Simulation summary

compound, symmetry, functional, remark, result, experiment
C6N6Te3, P21/m, HSE06+D3(BJ), doubtful, "calculated direct gap Eg,dir 0.854 eV", -
AlIn3P2Sb2, P-4m2, GW (G0W0 from r²SCAN), -, "calculated direct gap Eg,dir 0.871 eV", -
chalcopyrite InAgTe2, -, PBEsol, doubtful: the gap is so narrow that the bands may be crossed or inverted, "calculated direct gap Eg,dir 0.079 eV", "smallest direct gap 1.12 eV (300 K, absorption)"
rhombohedral FeBiO3, -, HISS, -, "calculated direct gap Eg,dir 4.259 eV; largest local spin magnetic moment μ_spin 4.144 μB", "ordered moment 4.11 μB (rhombohedrally distorted perovskite, single crystal, for Fe)"